[r²SCAN] BaMn2As2O (space group P4/mmm), neutral As vacancy, 24-atom cell, from the pure elements (remark: doubtful: it includes the strain energy of another functional's geometry): defect formation enthalpy ΔHf = 0.7 eV
[r²SCAN] Cu2SiS3 (space group Fdd2), (010) surface, 16.5 Å film: valence band maximum below the vacuum level = 5.4 eV
[r2SCAN+rVV10] wolframite-type nickel tungstate, O-site C (CO) (next to 2 Ni and 1 W), 1 in 16 (remark: not the ground state): net spin magnetisation per cell = 8 Bohr magnetons, max. atomic spin moment ms = 1.693 Bohr magnetons
[PBEsol+SOC] americium antimonide (AmSb) (space group #166), Sb-site Pb (PbSb), 1 in 14: mean density of states in a window of roughly ±0.4 eV centred on EF = 2.011 states/eV per atom, net spin magnetisation per cell = 0.001 Bohr magnetons, max. atomic spin moment ms = 5.981 Bohr magnetons, maximum magnitude of the site-projected orbital moment = 1.086 Bohr magnetons
[r²SCAN] CsMnO₆At (space group #149), neutral native Cs interstitial (Csᵢ), 27-atom cell: net spin magnetisation per cell = 8 Bohr magnetons, max. atomic spin moment ms = 2.671 Bohr magnetons
[HSE06] La₃PdSn₃Ge₂ (lanthanum palladium tin germanide) (space group #189), (101̄0) face, 6.6 Å film: work function = 2.5 eV
[HSE06] RbSb (rubidium antimonide) (space group #14), (010) face, 7.2 Å film: electron affinity χ = 2.5 eV
[HSE06] (101̄1)-oriented hcp aluminum surface (space group #194), 15.3 Å film: calculated band gap = 0.0 eV; vs measured: bulk Al (phase not stated): band gap 0 eV (a metal, no gap)
[optB88-vdW] W6Ag (space group R-3) (remark: doubtful: it includes the strain energy of another functional's geometry): formation enthalpy = 0.3 eV atom⁻¹
[HISS] MgAg₂GeTe₄ (space group #121): calculated energy gap between occupied and unoccupied states = 1.076 eV
[r²SCAN] Tl₂CdMnF₆ (thallium cadmium manganese fluoride) (space group #225), neutral Mn antisite on the Tl site (MnTl), 30-atom cell, from the pure elements: defect formation enthalpy ΔHf = 1.9 eV
[r²SCAN] magnesium metagermanate ilmenite: calculated width of the largest electronic gap close to EF = 4.795 eV, calculated energy gap between occupied and unoccupied states = 4.795 eV; vs measured: MgGeO3 (Pbca): optical gap 5.68 eV (polycrystal, 295 K, diffuse reflectance)